DFT results

Calculations on C12H8CdN8 in C2/c, No. 15 with r²SCAN+rVV10 yield a mean atomic volume of 10.4 Å³/atom. With r²SCAN+rVV10, we obtain for CrGeRbSe3 in P21/m, No. 11 a mean atomic volume of 26.1 Å³/atom. Calculations on K2Be(SO4)2·2H2O in P21/c, No. 14 with r²SCAN yield a mean atomic volume of 12.2 Å³/atom. Calculations on Rb4NpPu3O12 in I4/mmm with r²SCAN+U yield a mean atomic volume of 16.0 Å³/atom. With r²SCAN+rVV10, we obtain for SeIBr in Cm a mean atomic volume of 36.5 Å³/atom. With r²SCAN+U, we obtain for SrCu2(TeO3)2Cl2 in P21 a mean atomic volume of 16.7 Å³/atom. Calculations on Cu2NpO4 in C2/m, No. 12 with r²SCAN yield a mean atomic volume of 12.8 Å³/atom. Calculations on GaPt3 in P4/mbm, No. 127 with r²SCAN yield a mean atomic volume of 15.0 Å³/atom. In the lab, it shows a volume of 14.76 Å³/atom (diffraction).